{"formula": "OsSbS", "sg": "P21/c", "case": "+3% uniaxial strain along [100]", "xc": "PBEsol", "effective mass of electrons [m₀]": 0.73}
{"formula": "ordered Hf0.5Ti0.5O2", "sg": "Pmc21, orthorhombic", "case": "biaxially strained by +1.5% in the (100) plane", "xc": "PBEsol", "remark": "doubtful: two programs disagree under PBEsol", "effective mass of electrons [m₀]": 1.49}
{"formula": "Mg5O6Zn", "sg": "Cmmm, orthorhombic", "xc": "optB88-vdW", "effective mass of electrons [m₀]": 0.32}
{"formula": "ordered ZnSe0.5Te0.5", "sg": "P3m1, trigonal", "case": "under uniaxial strain of -2.4% in the [0001] direction", "xc": "r2SCAN", "effective mass of electrons [m₀]": 0.14}
{"formula": "AsB2Ga2N3", "sg": "Pmm2, orthorhombic", "case": "at 6 GPa", "xc": "LDA", "effective mass of electrons [m₀]": 0.41}
{"formula": "ordered InAl0.5Ga0.5O3", "sg": "Cm, monoclinic", "xc": "PBEsol", "effective mass of electrons [m₀]": 0.25}
{"formula": "BeCd3S3Se", "sg": "P3m1, trigonal", "xc": "PBE", "effective mass of electrons [m₀]": 0.14}
{"formula": "ordered In0.5Al0.5Sb", "sg": "R3m, rhombohedral", "case": "biaxially strained by -0.75% in the (0001) plane", "xc": "SCAN", "effective mass of electrons [m₀]": 0.04}
{"formula": "NbO8ScSi2", "sg": "I-4m2, tetragonal", "case": "in the LuSi2NbO8 lattice", "xc": "RPBE", "effective mass of electrons [m₀]": 2.17}
{"formula": "ordered In0.25Al0.75As", "sg": "P-43m, cubic", "case": "under uniaxial strain of +2.25% in the [001] direction", "xc": "PBE", "effective mass of electrons [m₀]": 0.08}
{"formula": "ordered Cs0.5Rb0.5SnCl3", "sg": "P4/mmm, tetragonal", "xc": "PBEsol", "effective mass of electrons [m₀]": 0.13}
{"formula": "SSeW", "sg": "P-6m2, hexagonal", "case": "+2% biaxial strain parallel to (0001), zero out-of-plane strain", "xc": "GFN1-xTB (tight binding)", "effective mass of electrons [m₀]": 0.54}
{"formula": "α-Bi2O5Se", "case": "uniaxial strain ∥ [001]: +1.5%, transverse dimensions constant", "xc": "optB88-vdW", "effective mass of electrons [m₀]": 0.59}
{"formula": "Cd4SbB3O10", "sg": "Cm", "xc": "LDA", "effective mass of electrons [m₀]": 0.86}
{"formula": "beta-BiI", "sg": "C2/m", "case": "+1% uniaxial strain along [100]", "xc": "LDA", "effective mass of electrons [m₀]": 0.17, "expt.": "BiI (C2/m): electron mass = 0.15 m_e (2.6e+18 carriers per cm³, in the basal plane, Shubnikov-de Haas cyclotron mass)"}
{"formula": "Ga4N5Y", "sg": "R-3m, rhombohedral", "xc": "PBEsol", "effective mass of electrons [m₀]": 0.25}